Simulation summary

When AlGaSnI6 (R3) (-0.5% uniaxial strain along [1-100]) is calculated with rVV10 (remark: without LO-TO splitting), the highest zone-center phonon is 348 cm⁻¹.

We ran DFT-HSE06 on SrCd2SnSi (I4mm) (remark: without LO-TO splitting) and found that its highest zone-center phonon is 312 cm⁻¹.

When B2 CoGa (Pm-3m) (+1% uniaxial strain along [001]) is calculated with SG4 (remark: without LO-TO splitting), the highest zone-center phonon is 249 cm⁻¹.

We ran rVV10 on monoclinic As2Se3 (P21/c) (+2.25% biaxial strain in the (010) plane) (remark: without LO-TO splitting) and found that its highest zone-center phonon is 254 cm⁻¹.

We ran MACE-MPA-0 (machine-learned potential) on ZrNiGe2 (P4/nmm) (remark: without LO-TO splitting) and found that its highest zone-center phonon is 259 cm⁻¹.

When orthorhombic MgSiN2 (Pna21) (+0.8% biaxial strain in the (001) plane) is calculated with DFT-PBEsol (remark: without LO-TO splitting), the highest zone-center phonon is 941 cm⁻¹. When unstrained MgSiN2 (wurtzite-derived orthorhombic, Pna21) is measured, the highest zone-centre phonon is 1026 cm⁻¹ (powder, Raman).

When Ti4Cr4C3N (I4mm) is calculated with DFT-r2SCAN (remark: without LO-TO splitting), the highest zone-center phonon is 678 cm⁻¹.

When MnFe2Co3 (P4/mmm) (+1.2% biaxial strain in the (110) plane) is calculated with DFT-r2SCAN (remark: without LO-TO splitting), the highest zone-center phonon is 316 cm⁻¹.

We ran DFT-r2SCAN on CdZn2In2O6 (R3m) (at 10 GPa) (remark: without LO-TO splitting) and found that its highest zone-center phonon is 739 cm⁻¹.

When ordered LaSBr0.5I0.5 (Pmm2) is calculated with MACE-MPA-0+D3(BJ) (machine-learned potential) (remark: doubtful: it relaxed to a cell whose proportions differ from the given one's by over 8%; without LO-TO splitting), the highest zone-center phonon is 261 cm⁻¹.

When hexagonal molybdenum disilicide (-1.2% biaxial strain in the (10-10) plane) is calculated with BEEF-vdW (remark: without LO-TO splitting), the highest zone-center phonon is 427 cm⁻¹. In experiments on unstrained MoSi2 (I4/mmm), the highest zone-centre phonon is 440 cm⁻¹ (Raman scattering).

We ran vdW-DF2 on BeHg4Se5 (I-4) (+2% biaxial strain in the (001) plane, other dimensions held) (remark: without LO-TO splitting) and found that its highest zone-center phonon is 342 cm⁻¹.

We ran PET-MAD-S 1.6 (machine-learned potential) on AuIn (I41/amd) (remark: without LO-TO splitting) and found that its highest zone-center phonon is 142 cm⁻¹.

We ran PET-MAD-S 1.6+D3(BJ) (machine-learned potential) on AuPS2 (Cm) (remark: without LO-TO splitting) and found that its highest zone-center phonon is 671 cm⁻¹.

When indium(III) antimonide (P4/nmm) is calculated with DFT (LDA) (remark: without LO-TO splitting), the highest zone-center phonon is 149 cm⁻¹. Experiment gives InSb (zinc blende, F-43m) a highest zone-centre phonon of 180 cm⁻¹ (Raman spectroscopy).

We ran DFT-r2SCAN on B7NP6 (I-4m2) (-2.4% uniaxial strain along [001]) (remark: without LO-TO splitting) and found that its highest zone-center phonon is 891 cm⁻¹.